Simulation summary

* Ag$_{5}$Al$_{7}$Ca (#44): r2SCAN G 53 GPa, Young's modulus 132 GPa
* As$_{2}$BeGe (#122): r²SCANh cell volume per atom 19.6 Å3/atom
* Pt$_{2}$SbSc$_{5}$ (#140): r2SCAN formation energy -1.04 eV per atom
* N$_{5}$O$_{2}$Zr$_{5}$ (#12): r2SCAN G 128 GPa, Young's modulus 326 GPa
* K4SCl2 (I41/amd): r²SCAN+rVV10 ρ$_{calc}$ 1.93 g/cc, energy relative to competing phases 43 meV atom⁻¹, cohesive energy 3.15 eV per atom
* C$_{32}$GeNi$_{7}$O$_{32}$ (#146): r²SCAN+rVV10 formation energy -0.58 eV per atom
* In$_{4}$O$_{9}$Sc$_{2}$ (#165), Li interstitial defect: a hydrogen-like model (on r²SCAN's band mass) (remark: a hydrogen-like estimate) donor ionization energy ΔE$_{D}$ from the conduction band edge 0.02 eV, depth ΔE of the deepest defect level from the closer of E$_{c}$ and E$_{v}$ 0.02 eV
* CuNi$_{3}$O (#221): r2SCAN bulk elastic modulus 176 GPa
* Al$_{3}$C$_{6}$Sc$_{4}$ (#194): r2SCAN cell volume per atom 12.2 Å3/atom
* As$_{3}$Sc$_{10}$Se$_{3}$ (#189): r2SCAN G 54 GPa, Young's modulus 135 GPa
* C$_{16}$ReTa$_{8}$Zr$_{7}$ (#2): PBEsol ρ$_{calc}$ 11.06 g/cc, energy relative to competing phases 53 meV atom⁻¹, density of states at the Fermi energy 0.24 per eV per atom
* N$_{4}$TaTi$_{4}$ (#87), element: O: the filling of voids (the only filling that fitted) inserted O per f.u. 1
* Sc3RhO6 (R-3), interstitial Pd: r²SCAN, against HSE06's band edges donor ionization energy ΔE$_{D}$ from the conduction band edge 2.05 eV, depth ΔE of the deepest defect level from the closer of E$_{c}$ and E$_{v}$ 1.80 eV
* Bi2GeTe4 (R-3m): r²SCANh magnetic moment 0.00 μ_B/atom
* Ga4GeSb2Te (I-42m): the study of doping limits (r²SCAN+rVV10, against HSE06's band edges) n-type dopability limit below the conduction-band minimum (CBM) 0.584 eV, p-type pinning level E$_{pin}$ − E$_{VBM}$ -0.04 eV
* CrFeO$_{6}$Y$_{2}$ (#14), neutral missing O atom, O-rich: r²SCAN+U E$_{form}$ 5.25 eV
* BiCsF$_{6}$ (#148): r2SCAN formation energy -2.41 eV per atom
* Mg2Cd3Se5 (I-4m2): HSE06 calculated smallest valence-to-conduction band separation at the same k-point 2.19 eV, calculated band gap in the presence of spin-orbit coupling 2.06 eV, ρ$_{calc}$ 4.64 g/cc, energy relative to competing phases 4 meV atom⁻¹
* ordered Ta$_{0.25}$Nb$_{0.75}$ (#225): r2SCAN bulk elastic modulus 182 GPa
* CaSiTeO6 (P312): r2SCAN ρ$_{calc}$ 4.55 g/cc, energy relative to competing phases 10 meV atom⁻¹, cohesive energy 5.20 eV per atom
* Mg3Sb2 (P-3m1): HSE06 calculated smallest valence-to-conduction band separation at the same k-point 1.82 eV, calculated band gap in the presence of spin-orbit coupling 0.49 eV [experiment: band gap = 0.82 eV (0 K)]
* Hf$_{2}$K$_{2}$O$_{5}$ (#52): r2SCAN bulk elastic modulus 96 GPa
* As$_{3}$CaSrZn$_{2}$ (#12): r2SCAN magnetic moment 0.00 μ_B/atom
* NaRu2O4 (Pnma): r2SCAN highest magnetic moment on any atom 0.80 Bohr magnetons, spontaneous magnetization 0.00 T, absolute value of the spin polarization at E$_{F}$ 0.00 %, ferromagnetic stabilization energy relative to the lowest competing magnetic order -10 meV per magnetic atom
* B$_{3}$BeTi$_{2}$ (#25): r2SCAN formation energy -0.86 eV per atom
* NaNb$_{3}$O$_{8}$ (#59): r2SCAN formation energy -2.82 eV per atom
* luzonite-type In$_{0.75}$Ga$_{0.25}$As (#215): HSE06 calculated band gap 0.50 eV [experiment: In0.75Ga0.25As (alloy, F-43m): band gap = 0.57 eV (13 K, photoluminescence)]
* B2 PdZr(211) surface (#221): LDA WF 3.80 eV
* kesterite Cu$_{2}$S$_{4}$SnZn(101) surface: r2SCAN (remark: may be polar) surface energy per unit area 0.56 J/m²
* Pd$_{2}$Rh (#164): r2SCAN formation energy 0.06 eV per atom
* V4Mo2O13 (C2/m): r²SCAN+U ρ$_{calc}$ 4.31 g/cc, density of states at the Fermi energy 0.23 per eV per atom
* Ga$_{7}$MoO$_{28}$Si$_{8}$ (#1): r2SCAN formation energy -2.52 eV per atom